First-principles data

## GeSi₅ [Imm2], under 8 GPa pressure
LDA results
remark: without LO-TO splitting
highest zone-center phonon frequency: 553 cm⁻¹

## chalcopyrite CuGaSe₂, +3% (001) biaxial strain
WC results
remark: without LO-TO splitting
highest zone-center phonon frequency: 241 cm⁻¹
measured: unstrained CuGaSe2 (chalcopyrite, I-42d): highest zone-centre phonon 273 cm⁻¹ (single crystal, E mode, Raman)

## Mg₂TiSiO₆ [Cm]
AM05 results
remark: without LO-TO splitting
highest zone-center phonon frequency: 975 cm⁻¹

## ordered Sr₀.₇₅Ca₀.₂₅Se [Cmmm], -1.6% (001) biaxial strain
PET-OMAD-S+D3(BJ) (machine-learned potential) results
remark: without LO-TO splitting
highest zone-center phonon frequency: 208 cm⁻¹

## Al₂AsBi [P3m1]
PBE results
remark: without LO-TO splitting
highest zone-center phonon frequency: 338 cm⁻¹

## Ca₂SO [P4/mmm]
vdW-DF-C09 results
remark: without LO-TO splitting
highest zone-center phonon frequency: 372 cm⁻¹

## ordered Si₀.₅Ge₀.₅ [P-6m2], -0.5% (10-10) biaxial strain
LDA results
remark: without LO-TO splitting
highest zone-center phonon frequency: 479 cm⁻¹
measured: Si0.5Ge0.5 (diamond-type random alloy, Fd-3m): highest zone-centre phonon 490 cm⁻¹ (film, 300 K, Raman scattering)

## Pb₂MgH₆ [I4/mmm]
PET-OMAD-S (machine-learned potential) results
remark: without LO-TO splitting
highest zone-center phonon frequency: 1188 cm⁻¹

## ordered In₀.₅Al₀.₅N [R-3m]
PET-MAD-S 1.6+D3(BJ) (machine-learned potential) results
remark: without LO-TO splitting
highest zone-center phonon frequency: 664 cm⁻¹

## TaB₂ [P6₃/mmc]
MACE-MPA-0 (machine-learned potential) results
remark: without LO-TO splitting
highest zone-center phonon frequency: 805 cm⁻¹

## wurtzite InSb, +2% (0001) biaxial strain
PBEsol results
remark: without LO-TO splitting
highest zone-center phonon frequency: 167 cm⁻¹
measured: unstrained InSb (zincblende, F-43m): highest zone-centre phonon 179.6 cm⁻¹ (300 K, polarized micro-Raman)

## CsCl-type LaCd [Pm-3m]
SevenNet-0 (machine-learned potential) results
remark: without LO-TO splitting
highest zone-center phonon frequency: 59 cm⁻¹

## LaIrSi₃ [I4mm], -2% (001) biaxial strain
PBEsol results
remark: without LO-TO splitting
highest zone-center phonon frequency: 395 cm⁻¹

## Si₃GeSn₂ [I-4m2], under 3 GPa pressure
GFN1-xTB (tight binding) results
remark: without LO-TO splitting
highest zone-center phonon frequency: 391 cm⁻¹

## AgCu2AuSn2 [I4mm]
PET-OMat-S (machine-learned potential) results
remark: without LO-TO splitting
highest zone-center phonon frequency: 167 cm⁻¹

## HfTi3 [P4/mmm]
BLYP results
remark: without LO-TO splitting
highest zone-center phonon frequency: 201 cm⁻¹